compound & space group & system & method & remark & volume [Å³/atom] & expt. \\
\hline
AlInB8P6Sb4 & Pm & +1% uniaxial strain along [010] & PET-OMat-S (machine-learned potential) & - & 16.6 & - \\
Sn & P6/mmm & - & PET-MAD-S 1.6 (machine-learned potential) & - & 27.5 & Sn (I41/amd): volume 27.06 Å³/atom (298 K, diffraction) \\
Pt3Ag7 & C2/m & +0.75% biaxial strain in the (001) plane & PET-OMAD-S (machine-learned potential) & - & 16.1 & - \\
WPd & P4/nmm & - & HISS & - & 15.3 & - \\
C15b MgLaNi$_{4}$ & - & +3% (001) biaxial strain & DFT-r2SCAN & - & 15.1 & - \\
KInMo$_{2}$O$_{8}$ & P-3m1 & - & DFT-HSE06 & - & 18.2 & KInMo2O8 (Pnma): volume 15.81 Å³/atom (diffraction) \\
HfGeSi$_{2}$O$_{8}$ & P3 & -0.8% (0001) biaxial strain & PET-OMAD-S (machine-learned potential) & - & 18.5 & - \\
Mo2Au & I4/mmm & - & mBEEF & - & 15.7 & - \\
Pt$_{2}$Ge & P6$_{3}$/mmc & - & PET-OMat-S (machine-learned potential) & - & 16.0 & - \\
SrCa$_{2}$In$_{2}$As$_{4}$ & P1 & P1 ordered phase & PET-OMAD-S (machine-learned potential) & - & 28.0 & - \\
Ru$_{5}$Ni$_{2}$Si$_{2}$Ge$_{2}$ & P3m1 & - & DFT (LDA) & - & 13.2 & - \\
CrAu5 & Cmmm & - & PET-OMat-S (machine-learned potential) & - & 17.5 & - \\
NaLi$_{2}$Ba$_{3}$SbBi$_{2}$ & Ima2 & - & DFT-PBEsol & - & 33.1 & - \\
ScAuP$_{2}$Se$_{6}$ & P-31c & - & MACE-MPA-0+D3(BJ) (machine-learned potential) & - & 23.2 & - \\
TiMo$_{3}$S$_{2}$Te$_{6}$ & P3m1 & under 3 GPa & rev-vdW-DF2 & - & 22.3 & - \\
La$_{3}$CoAlS$_{7}$ & P6$_{3}$ & ferromagnetic order & DFT-PBEsol & doubtful & 21.5 & - \\
Cu$_{2}$AuSn$_{4}$ & R-3m & under 2.5 GPa & DFT-r2SCAN & - & 20.7 & - \\
SrAu$_{2}$Ga$_{2}$ & P4/nmm & under 3 GPa & PET-OMat-S (machine-learned potential) & - & 21.2 & - \\
HfSb & P6$_{3}$/mmc & - & OFR2 & - & 23.7 & - \\
Sr$_{2}$Zn$_{4}$Ga$_{3}$Sn & P-4m2 & +1.2% (110) biaxial strain & DFT-PBEsol & - & 21.1 & - \\
Lu$_{2}$SiSe & R-3m & - & DFT-r2SCAN & - & 23.0 & - \\
Co4AgTi5 & P4/mmm & - & EAM (force field) & doubtful: it relaxed to a cell whose proportions differ from the given one's by over 8% & 14.9 & - \\
Mg$_{3}$TeSe$_{2}$ & Immm & - & DFT-HSE06 & - & 22.2 & - \\
In$_{3}$Au$_{2}$Co$_{2}$Sb$_{3}$ & P3m1 & - & PET-OMat-S (machine-learned potential) & - & 21.7 & - \\